## Mn6GaGe in No. 123
PET-OMat-S (machine-learned potential) results
mean atomic volume: 12 Å^3/atom

## W3Si5C8 in No. 156
PET-OMat-S (machine-learned potential) results
mean atomic volume: 11 Å^3/atom

## Ca3Ag3BiP2 in No. 174
DFT-r2SCAN results
mean atomic volume: 22 Å^3/atom

## C6H11F6N2P in P21/c
r²SCAN+D3(BJ) results
remark: doubtful: two programs disagree under rVV10
mean atomic volume: 9 Å^3/atom
observed: volume = 9.88 Å³/atom (173 K, diffraction)

## SrCuF4 in No. 140
DFT-r2SCAN results
mean atomic volume: 14 Å^3/atom
observed: volume = 14.16 Å³/atom (diffraction)

## Pd2NiSi4 in No. 12, +1.6% [100] uniaxial strain
DFT-HSE06 results
mean atomic volume: 15 Å^3/atom

## Y6ScInN8 in No. 10, +0.8% [100] uniaxial strain
DFT-r2SCAN results
mean atomic volume: 14 Å^3/atom

## AuGaTeSe in No. 99
SevenNet-l3i5 (machine-learned potential) results
mean atomic volume: 24 Å^3/atom

## C26H10F2N4S2 in No. 2, under 1 GPa pressure
rVV10 results
mean atomic volume: 10 Å^3/atom
observed: C26H10F2N4S2 (P-1) at ambient pressure: volume = 11.63 Å³/atom (298 K, diffraction)

## YBiTe in P4/nmm
DFT-PBEsol results
mean atomic volume: 29 Å^3/atom

## Sc2SbO2 in I4/mmm
DFT-r2SCAN results
mean atomic volume: 17 Å^3/atom

## Zr2Si3C5 in I-4m2
DFT-r2SCAN results
mean atomic volume: 13 Å^3/atom

## TaW2N3 in No. 155
SCAN results
mean atomic volume: 10 Å^3/atom

## CoAl in No. 166
PET-OMat-S (machine-learned potential) results
mean atomic volume: 12 Å^3/atom

## RuPt2AgRh4 in No. 166
MACE-MPA-0 (machine-learned potential) results
mean atomic volume: 16 Å^3/atom

## Hf2MoGe2 in No. 127
DFT (LDA) results
mean atomic volume: 17 Å^3/atom

## LaRhSiP in No. 129
TM results
mean atomic volume: 20 Å^3/atom

## Si5C3 in No. 115
non-SCC DFTB (tight binding) results
mean atomic volume: 15 Å^3/atom

## C6H6AlIO2 in No. 2
HSE06+D3 results
mean atomic volume: 12 Å^3/atom

## CsAuO in Cmcm
DFT-PBEsol results
mean atomic volume: 30 Å^3/atom
observed: CsAuO (I4/mmm): volume = 26.54 Å³/atom (diffraction)

## InGa3Al2N6 in R3, -1% biaxial strain in the (11-20) plane
DFT-PBEsol results
mean atomic volume: 12 Å^3/atom

## TiCrN in P4/nmm
rMS-RPBEl results
mean atomic volume: 10 Å^3/atom

## Zn2Cd2S2SeTe in Amm2
DFT (LDA) results
mean atomic volume: 24 Å^3/atom

## C7H3IN4 in No. 4, under 1.5 GPa pressure
r²SCAN+D3(BJ) results
mean atomic volume: 12 Å^3/atom
observed: C7H3IN4 (P21) at ambient pressure: volume = 13.22 Å³/atom (100 K, diffraction)

## W2Au in No. 139
EAM (force field) results
remark: doubtful: it relaxed to a cell whose proportions differ from the given one's by over 8%
mean atomic volume: 18 Å^3/atom

## Hf3Nb3Ge2Si in No. 189
rSCAN results
mean atomic volume: 18 Å^3/atom

## LaSnO in No. 129
DFT-r2SCAN results
mean atomic volume: 23 Å^3/atom

## YAuOS in Cmme, +1% biaxial strain in the (001) plane
DFT-r2SCAN results
mean atomic volume: 18 Å^3/atom

## Mo3WS12 in No. 8
rev-vdW-DF2 results
mean atomic volume: 24 Å^3/atom

## Ga3Al5PAs7 in No. 6, +0.8% [001] uniaxial strain
DFT-r2SCAN results
mean atomic volume: 23 Å^3/atom

## Zr4GeCdC2 in No. 187
PET-MAD-S 1.6 (machine-learned potential) results
mean atomic volume: 17 Å^3/atom

## CdTiO3 in Pnma
DFT-HSE06 results
mean atomic volume: 11 Å^3/atom
observed: CdTiO3 (Pna21): volume = 11.03 Å³/atom (diffraction)